{"formula": "cubic FeO6Pb2Ta", "sg": "Fm-3m", "xc": "DFT (r2SCAN)", "net magnetic moment [μB/atom]": 0.5}
{"formula": "rhombohedral Sb", "sg": "R-3m", "case": "-0.75% uniaxial deformation along [1-100]", "xc": "DFT (r2SCAN)", "energy relative to the unstrained cell [meV/atom]": 0.388, "uniaxial stress, positive in tension [GPa]": -0.488}
{"formula": "MnFe2", "sg": "C2/m", "case": "-0.8% biaxial strain in the (010) plane", "xc": "DFT (PBEsol)", "density of states within about 0.4 eV of the Fermi level [states/eV per atom]": 1.175, "largest spin moment on one atom [μB]": 1.389, "energy relative to the unstrained cell [meV/atom]": 1.439, "mean in-plane stress, positive in tension [GPa]": -2.679}
{"formula": "rhombohedral Bi2Ga5Sb3", "sg": "R3m", "xc": "DFT (PBE)", "density [g/cm³]": 5.987, "mean distance to the nearest neighbour [Å]": 2.716, "lattice constant a [Å]": 4.463, "lattice constant c [Å]": 54.60, "mean distance from the Ga site to its 4 nearest neighbours [Å]": 2.732}
{"formula": "tetragonal O6RuSr2Ti", "sg": "I4/m", "case": "(001) biaxial strain, ε = +1.6%", "xc": "hybrid DFT (HSE06)", "net magnetic moment [μB/atom]": 0.2}
{"formula": "tetragonal AsIn5P4", "sg": "I-4", "case": "at a pressure of 6 GPa", "xc": "DFT (PBE)", "lattice constant a [Å]": 9.209, "lattice constant c [Å]": 5.825, "density [g/cm³]": 5.197, "mean distance to the nearest neighbour [Å]": 2.513, "shortest distance from In to its first shell of neighbours [Å]": 2.505, "longest distance from In to its first shell of neighbours [Å]": 2.583}
{"formula": "hexagonal Mn2NiPtSb2", "sg": "P-62m", "xc": "PET-OMat-S (machine-learned potential)", "formation energy [eV/atom]": 0.0}
{"formula": "HfZr2NbO8", "sg": "Cm", "xc": "SevenNet-0 (machine-learned potential)", "bulk modulus [GPa]": 152}
{"formula": "Mn2PAs", "sg": "Pmn21", "xc": "MACE-MPA-0 (machine-learned potential)", "remark": "without LO-TO splitting", "highest zone-center phonon frequency [cm-1]": 332}
{"formula": "Ga2AlN3", "sg": "Immm", "xc": "DFT (r2SCAN)", "mean electron effective mass [m_e]": 0.30}
{"formula": "CuPt-type GaInP2", "xc": "RPBE", "remark": "without LO-TO splitting", "highest zone-center phonon frequency [cm-1]": 334, "lab value": "GaInP2 (alloy, F-43m): highest zone-centre phonon = 372 cm⁻¹ (infrared transmission)"}
{"formula": "CdSnO3", "sg": "Cm", "xc": "MACE-MPA-0 (machine-learned potential)", "lowest optical phonon at the zone centre (negative if imaginary) [cm⁻¹]": 57.71}